First-principles data

Task: estimate the r²SCAN result for Ti4N (C2/m).
Answer: net spin moment 0.00 μB/atom

Task: estimate the HSEsol result for Na2HgSnS4 (I-4) (remark: without LO-TO splitting).
Answer: highest optical phonon frequency at Γ 359 cm^-1

Task: estimate the r2SCAN+U result for nickel niobate (NiNb2O6) (C2/c).
Answer: formation energy per atom -2.50 eV/atom

Task: estimate the HSE06 result for Ba3InN (P4/mbm).
Answer: computed band gap E_g 0.00 eV

In experiments on CuInS2 (I-42d), the formation enthalpy is -221.7 kJ/mol, or -0.5744 eV/atom.
Task: estimate the r²SCAN result for CuAu-type copper indium sulfide.
Answer: formation energy per atom -0.64 eV/atom

As measured, Li2FeSiO4 (Pmn21) has a volume of 10.44 Å³/atom (diffraction).
Task: estimate the r²SCAN result for Li2FeSiO4 (Pmn21).
Answer: V/N 10.2 Å3/atom

Q: What does r²SCAN give for the (10-10) surface plane of D8₈ Mn5Si3?
A: The surface energy is 2.07 J/m².

Task: estimate the r²SCAN result for ZnInGeAs3 (I-42d) (no spin).
Answer: V/N 24.4 Å3/atom